Calculated properties

A 2D sheet of Ga₅InTe₅Se in #8 (1 layer) was studied in LDA (remark: doubtful), where its ionization energy equals 5.35 eV.
A (010)-oriented surface of Li₄Cl₃Br in #12 (9.1 Å film) was studied in PBEsol, where its ionization energy equals 6.40 eV.
Within HSE06@PBE, the (10-10) surface of wurtzite AlSb in P63mc (7.6 Å film) is found to have an ionization energy of 5.22 eV. Experimentally, AlSb (phase not stated) has an ionisation energy of 5.22 eV (photothreshold).
Within PBE, the (11-20) surface of GaAlNAs in P3m1 (7.2 Å film) is found to have an ionization energy of 5.03 eV.
Within PBEsol, a (100)-oriented surface of TiHfO₄ in #5 (9.7 Å film) is found to have an ionization energy of 7.69 eV.
A (0001)-oriented surface of SnO₂ in #154 (8.3 Å film) was studied in PBE, where its ionization energy equals 7.36 eV. In experiments on SnO2 (rutile, P42/mnm), the ionisation energy is 8.5 eV.
Within LDA, a sheet of α-SnSe in Pnma (2 layers) is found to have an ionization energy of 4.51 eV. Experimentally, SnSe (orthorhombic (GeS-type, Pnma)) has an ionisation energy of 4.92 eV ((100) face, XPS secondary cut-off).
A 2D sheet of GeSb₂Te₄ was studied in PBEsol, where its ionization energy equals 4.84 eV.
A (001)-oriented surface of LiH in #225 (4.0 Å film) was studied in PBE0@PBE, where its ionization energy equals 5.09 eV.
A (100)-oriented surface of MgSiO₃ in #12 (20.7 Å film) was studied in PBEsol, where its ionization energy equals 6.54 eV.
Within PBE, a (010)-oriented surface of PtSi₂C₂Sn in #44 (9.7 Å film) is found to have an ionization energy of 4.84 eV.
Within LDA, the (001) surface of rock-salt RbBr in Fm-3m (6.8 Å film) is found to have an ionization energy of 5.76 eV.
A (001)-oriented surface of diamond-cubic Ge (8.5 Å film, hydrogen-capped) was studied in MS2, where its ionization energy equals 5.02 eV.
A (0001) film of SiO2 (about 7 Å thick) was studied in PBEsol+D3(BJ), where its ionization energy equals 8.46 eV.
Within LDA, a 2D sheet of ZrSe₃ in #11 (2 layers) is found to have an ionization energy of 5.41 eV.
Within HSEsol, a slab model of the (110) surface of ZnO (about 9 Å thick, with Mg for the outermost Zn) is found to have an ionization energy of 5.44 eV.
Within LDA, a (0001)-oriented surface of Te in #152 (6.0 Å film) is found to have an ionization energy of 5.72 eV. Experiment gives Te (P3121) an ionisation energy of 4.9 eV (photoemission threshold).
Within HSE06@PBE, a 2D sheet of 1T-GeI₂ (3 layers) is found to have an ionization energy of 6.13 eV.
A 2D sheet of BiAsSe₂Te in #160 (2 layers) was studied in LDA (remark: doubtful), where its ionization energy equals 5.72 eV.
A (001)-oriented surface of scheelite-type VLuO₄ (11.0 Å film) was studied in PBEsol, where its ionization energy equals 7.39 eV.
Within PBE, a (110)-oriented surface of Ga₂PSb in #31 (10.7 Å film) is found to have an ionization energy of 4.82 eV.
Within PBEsol, a (100)-oriented surface of SnPbOF₂ in #59 (8.0 Å film) is found to have an ionization energy of 5.90 eV.
A (110)-oriented surface of rutile ZnF₂ (10.2 Å film) was studied in PBE, where its ionization energy equals 8.14 eV.
Within LDA, a 2D sheet of Ga₂In₂SSe₃ in #8 (1 layer) (remark: doubtful) is found to have an ionization energy of 6.10 eV.